Simulation summary

- Nb1 S4 W1 (No. 187): MS2 near-Fermi-level density of states (DOS, window half-width ≈ 0.2 eV) 0.417 states/eV per atom
- Yb (No. 225): r2SCAN+D3(BJ) near-Fermi-level density of states (DOS, window half-width ≈ 0.2 eV) 0.775 states/eV per atom, Fermi-surface average of vF 3.439 10⁵ m/s, energy relative to bcc 2.80 meV per atom
- Ag1 Cu1 In1 Sn1 (No. 6): r²SCAN near-Fermi-level density of states (DOS, window half-width ≈ 0.2 eV) 0.324 states/eV per atom
- C5 Ta3 W2 (No. 166): r2SCAN+rVV10 (remark: doubtful) near-Fermi-level density of states (DOS, window half-width ≈ 0.2 eV) 0.314 states/eV per atom
- ordered MnP0.5As0.5 (No. 31): GGA-PBE (remark: doubtful: the average over energy may be far from the value at the Fermi level itself, and can even change the other way) near-Fermi-level density of states (DOS, window half-width ≈ 0.2 eV) 0.536 states/eV per atom
- C1 Ce1 (No. 225), on the lattice of CeN: GGA-PBE near-Fermi-level density of states (DOS, window half-width ≈ 0.2 eV) 0.897 states/eV per atom
- SnPbSi (C2/m), on the lattice of SnGeSi: DFT-LDA near-Fermi-level density of states (DOS, window half-width ≈ 0.2 eV) 0.553 states/eV per atom
- ScTaMo2 (P2/m), -2% biaxial strain in the (001) plane: DFT-LDA near-Fermi-level density of states (DOS, window half-width ≈ 0.2 eV) 0.916 states/eV per atom, Fermi-surface average of vF 4.279 10⁵ m/s
- Ba2 Mn1 Mo1 O6 (No. 225), at 4.5 GPa: GGA-PBE near-Fermi-level density of states (DOS, window half-width ≈ 0.2 eV) 0.343 states/eV per atom, spin polarization near EF 9.26 %, maximum site-projected spin moment 3.702 μ_B; vs lab value: Ba2 Mn1 Mo1 O6 (Fm-3m) at ambient pressure: ordered moment = 3.87 μB (for Mn, 1.5 K, neutron powder diffraction)
- Ag1 Au1 Cu2 Sn2 (No. 107), +1% biaxial strain in the (100) plane: optB88-vdW near-Fermi-level density of states (DOS, window half-width ≈ 0.2 eV) 0.340 states/eV per atom
- Cr1 N3 Nb2 (No. 187), at 4 GPa: DFT-LDA (remark: doubtful) near-Fermi-level density of states (DOS, window half-width ≈ 0.2 eV) 0.448 states/eV per atom
- In1 Ni2 Sn1 (No. 225), +2% biaxial strain in the (001) plane, other dimensions held: vdW-DF-cx near-Fermi-level density of states (DOS, window half-width ≈ 0.2 eV) 0.341 states/eV per atom, Fermi-surface average of vF 7.668 10⁵ m/s, energy difference ΔE with respect to the unstrained lattice 9.793 meV per atom, avg. in-plane stress (+ = tension) 4.946 GPa